Computed values

| Compound | Symmetry | Case | Theory | Volume per atom [A^3/atom] | measured |
|---|---|---|---|---|---|
| Pb4Sn3Te7 | C2/m | +3% uniaxial strain along [100] | MACE-MPA-0 (machine-learned potential) | 35.0 | - |
| NdS | Fm-3m | +2% biaxial strain in the (001) plane | DFT-PBE | 25.1 | unstrained NdS (Fm-3m): volume = 23.33 Å³/atom (diffraction) |